Calculated properties

With PBE+U, we obtain for rhombohedral MgB2CrO6 in R-3 a largest local magnetic moment (spin contribution) of 2.240 μB.

In the lab, unstrained CrLiS2 (P-3m1) shows an ordered moment of 2.26 μB (powder, for Cr, neutron diffraction). Calculations on monoclinic CrLiS2 in C2/m (uniaxial strain ∥ [001]: +1%) with r2SCAN yield a largest local magnetic moment (spin contribution) of 2.872 μB.

Experimentally, BaFe2P2O8 (R-3) has an ordered moment of 5 μB (for Fe, powder neutron diffraction). With LDA+U, we obtain for BaFe2P2O8 in P-1 a largest local magnetic moment (spin contribution) of 3.650 μB.

With PBEsol, we obtain for trigonal Ni2MgO3 in P-3m1 (biaxially strained by -2% in the (0001) plane) a largest local magnetic moment (spin contribution) of 1.559 μB, an elastic strain energy of 7.621 meV atom⁻¹ and a direction-averaged in-plane stress σip (positive for tension) of -6.733 GPa.

With r2SCAN, we obtain for RbLiCoO2 in Cccm a largest local magnetic moment (spin contribution) of 2.490 μB.

Calculations on orthorhombic Sn3Co3K in Pmmn with PBE yield a largest local magnetic moment (spin contribution) of 1.370 μB.

With PBE, we obtain for tetragonal ScRuLa2O6 in P4/mmm (pressure: 3 GPa) (remark: doubtful) a largest local magnetic moment (spin contribution) of 0.529 μB.

Experiment gives SnMn3 (P63/mmc) an ordered moment of 3 μB (for Mn, by neutron diffraction). Calculations on hexagonal SnMn3 in P63/mmc (FM state) with PBE yield a largest local magnetic moment (spin contribution) of 1.619 μB.

Calculations on NiAs-type MnSe (uniaxial strain ∥ [1-100]: -0.5%) with PBEsol yield a largest local magnetic moment (spin contribution) of 3.912 μB.

Calculations on orthorhombic Ti2Cr2AgCuS8 in Imm2 (uniaxial strain ∥ [100]: +1%) with r2SCAN yield a largest local magnetic moment (spin contribution) of 2.999 μB, an elastic strain energy of 0.553 meV atom⁻¹ and a uniaxial stress σ (positive in tension) of 1.030 GPa.

With PBE+U, we obtain for trigonal ZnMnO2 in P3m1 (ferromagnetic (0001) sheets with alternating magnetization) a largest local magnetic moment (spin contribution) of 4.467 μB.

With LDA, we obtain for monoclinic MnCrP2S6 in C2 (biaxially strained by +0.5% in the (001) plane) a largest local magnetic moment (spin contribution) of 3.765 μB.

Calculations on hexagonal MoVSe4 in P-6m2 with LDA yield a largest local magnetic moment (spin contribution) of 0.814 μB.

With PBEsol, we obtain for rhombohedral BiLa2FeO6 in R-3 a largest local magnetic moment (spin contribution) of 3.749 μB.

With PBE, we obtain for trigonal CrW3NbN5 in P3m1 (biaxially strained by -0.5% in the (0001) plane) (remark: doubtful) a largest local magnetic moment (spin contribution) of 0.693 μB.

With PBE, we obtain for ErNbO4 in I-4m2 a largest local magnetic moment (spin contribution) of 2.865 μB.

Calculations on rhombohedral MnCdSeTe in R3m (uniaxial strain ∥ [0001]: +2%) with SCAN (remark: not the ground state) yield a largest local magnetic moment (spin contribution) of 4.448 μB.

Calculations on tetragonal NiNa2Cl4 in I41/amd (FM state) with PBE yield a largest local magnetic moment (spin contribution) of 1.458 μB.

Calculations on an atomically thin sheet of Bi2MnS4 (-0.5% equibiaxial in-plane strain) with PBEsol yield a largest local magnetic moment (spin contribution) of 4.250 μB, an elastic strain energy of 0.501 meV atom⁻¹ and an average in-plane stress σ2D (+ tensile, − compressive) of -0.674 N/m.

As measured, unstrained MnCO3 (calcite, R-3c) has an ordered moment of 5 μB (for Mn). With PBE+U, we obtain for rhodochrosite (MnCO3) in R-3c (-0.5% uniaxial strain along [11-20]) a largest local magnetic moment (spin contribution) of 4.662 μB.

With PBEsol+U, we obtain for monoclinic ZnMnSb2O7 in C2 (uniaxial strain ∥ [010]: +1.6%) a largest local magnetic moment (spin contribution) of 4.149 μB.

Calculations on trigonal W3VSe4Te4 in P3m1 with r2SCAN+rVV10 yield a largest local magnetic moment (spin contribution) of 1.022 μB.

Calculations on monoclinic Mn3SSe2 in C2/m (biaxially strained by +4.5% in the (010) plane) with LDA yield a largest local magnetic moment (spin contribution) of 3.965 μB.

With PBE+U, we obtain for Ag5CrNi4O10 in P-1 a largest local magnetic moment (spin contribution) of 3.040 μB.

With HSE06@PBE, we obtain for KMoIn2F6 in Fm-3m a largest local magnetic moment (spin contribution) of 2.452 μB.

With r2SCAN, we obtain for monoclinic V2Zn2CoO8 in C2/c a largest local magnetic moment (spin contribution) of 2.650 μB.

Calculations on monoclinic Mn3Mg2O5 in C2/m with r2SCAN yield a largest local magnetic moment (spin contribution) of 4.500 μB.

Calculations on Na3LiFe4O8 in P1 with PBE yield a largest local magnetic moment (spin contribution) of 3.243 μB.

With PBE+U, we obtain for orthorhombic SnMn3SeO8 in Fdd2 a largest local magnetic moment (spin contribution) of 3.850 μB.

Calculations on monoclinic Cr3Ni2Sr5O14 in C2/m with PBE+U yield a largest local magnetic moment (spin contribution) of 2.000 μB.

With r2SCAN, we obtain for tetragonal AlFeBi2O6 in P4/mmm (remark: doubtful) a largest local magnetic moment (spin contribution) of 3.960 μB.

Calculations on SrBi2Cr2O7 in C2 with r2SCAN yield a largest local magnetic moment (spin contribution) of 2.800 μB.